Computed values

Compound & Symmetry & System & lab value & Functional & Remark & Result \\
\hline
TeSe$_2$ & No. 5 & Al$_{Te}$, sublattice concentration 1/8 & - & HSE06+D3(BJ) & - & theoretical widest gap near the Fermi level 0.576 eV; theoretical gap between filled and empty levels 0.000 eV \\
SnSb2Te4 & R-3m & W substituting for Sb, 1 in 8 & - & HSEsol & - & theoretical widest gap near the Fermi level 0.341 eV; theoretical gap between filled and empty levels 0.341 eV; net spin moment of the cell 3 μB; largest spin moment on one atom 2.046 μB \\
HfZrO4 & I41md & - & - & DD-r2SCANH & - & theoretical widest gap near the Fermi level 6.662 eV; theoretical gap between filled and empty levels 6.662 eV \\
Cd$_4$Hg$_2$S$_3$Se$_3$ & No. 25 & - & - & HSE & - & theoretical widest gap near the Fermi level 1.107 eV; theoretical gap between filled and empty levels 1.107 eV \\
ordered ZnS$_{0.6}$Te$_{0.4}$ & No. 8 & - & - & HSE & - & theoretical widest gap near the Fermi level 1.126 eV; theoretical gap between filled and empty levels 1.126 eV \\
ordered PbSe$_{0.375}$Te$_{0.625}$ & No. 25 & V$_{Pb}^{0}$ (site 1 of 6), supercell of 32 atoms & - & HSE & - & theoretical widest gap near the Fermi level 1.131 eV; theoretical gap between filled and empty levels 0.000 eV \\
Ga$_3$B$_3$NAs$_5$ & No. 3 & - & - & HSE & - & theoretical widest gap near the Fermi level 0.585 eV; theoretical gap between filled and empty levels 0.585 eV \\
BaLa$_2$RuO$_6$ & No. 148 & - & - & HSE & - & theoretical widest gap near the Fermi level 2.078 eV; theoretical gap between filled and empty levels 2.078 eV; largest spin moment on one atom 1.408 μB \\
LiNbO3-type SnZnO$_3$ & - & substitutional B on the Zn site, 1 out of 8 & undoped SnZnO3 (R3c): band gap 3.4 eV & HSE & - & theoretical widest gap near the Fermi level 2.726 eV; theoretical gap between filled and empty levels 0.000 eV \\
In$_2$Si$_2$O$_7$ & No. 227 & Hg$_{In}$, sublattice concentration 1/8 & - & DD-PBE0 & doubtful: the moment doesn't fit the electron count, so bands are partly filled on this k-mesh & theoretical widest gap near the Fermi level 3.054 eV; theoretical gap between filled and empty levels 0.000 eV; net spin moment of the cell 0.500 μB; largest spin moment on one atom 0.128 μB \\
NaC$_4$N$_3$ & No. 2 & B$_{C}$ (site 2 of 4), x_B = 6.25% & - & GW (G₀W₀@r2SCAN) & - & theoretical widest gap near the Fermi level 4.018 eV; theoretical gap between filled and empty levels 2.468 eV \\
Ba$_2$InSbSe$_5$ & No. 4 & - & Ba2InSbSe5 (Cmc21): band gap 1.92 eV (powder) & r2SCAN+D4 & - & theoretical widest gap near the Fermi level 1.147 eV; theoretical gap between filled and empty levels 1.147 eV \\
double perovskite NaMgLaWO$_6$ & No. 12 & Pb$_{Na}$, sublattice concentration 1/4 & - & DD-RSH-CAM & - & theoretical widest gap near the Fermi level 3.945 eV; theoretical gap between filled and empty levels 0.000 eV; net spin moment of the cell 1 μB; largest spin moment on one atom 0.235 μB \\
LaAuS$_2$ & No. 7 & Te$_{S}$ (next to 2 Au), sublattice concentration 1/16 & - & GGA-PBEsol & - & theoretical widest gap near the Fermi level 1.499 eV; theoretical gap between filled and empty levels 1.499 eV \\
Na2NiO2 & Cmc21 & - & - & vdW-DF-cx & - & theoretical widest gap near the Fermi level 0.726 eV; theoretical gap between filled and empty levels 0.726 eV \\
tetragonal SrTiO$_3$ & - & vanadium substituting for Sr, sublattice concentration 1/8 & undoped SrTiO3 (perovskite, I4/mcm): band gap 3.22 eV (single crystal, 8 K, photoluminescence) & HSE & doubtful & theoretical widest gap near the Fermi level 1.437 eV \\